First-principles data

At the MACE-MPA-0 (machine-learned potential) level, Ca3ScNSb2 (Immm) (+0.5% uniaxial strain along [010]) shows a volume of 24.6 Å³/atom.
According to PBEsol, zinc pyrophosphate (Zn2P2O7) (P21/c) has a volume of 11.0 Å³/atom. Experiment gives Zn2P2O7 (C2/c) a volume of 11.02 Å³/atom (350 K, diffraction).
At the PET-OMat-S (machine-learned potential) level, Sn5SrTe6 (C2/m) shows a volume of 34.0 Å³/atom.
According to MACE-MPA-0 (machine-learned potential), YRu3AlSn (P-6m2) has a volume of 18.1 Å³/atom.
According to r2SCAN, BPt3Sr (P4mm) has a volume of 16.5 Å³/atom.
At the PBEsol level, CuCdAlS3 (Cm) shows a volume of 20.1 Å³/atom.
According to PBEsol, Co2NiSi5Ti (P3m1) has a volume of 13.2 Å³/atom.
According to PBEsol, AsI6InLi2 (R-3) has a volume of 35.1 Å³/atom.
At the HSE06+D3 level, C4H20B4Cl2P2O6 (P-1) shows a volume of 10.2 Å³/atom.
According to PBEsol, CdCo6Li2Si3 (Cmmm) has a volume of 11.2 Å³/atom.
At the MACE-MPA-0 (machine-learned potential) level, B2Ga2P3Sb (R3m) (biaxially strained by +4.5% in the (0001) plane) shows a volume of 19.1 Å³/atom.
At the r2SCAN level, wurtzite ZnS (P63mc) (started as wurtzite) shows a volume of 19.6 Å³/atom. As measured, it has a volume of 19.81 Å³/atom (diffraction).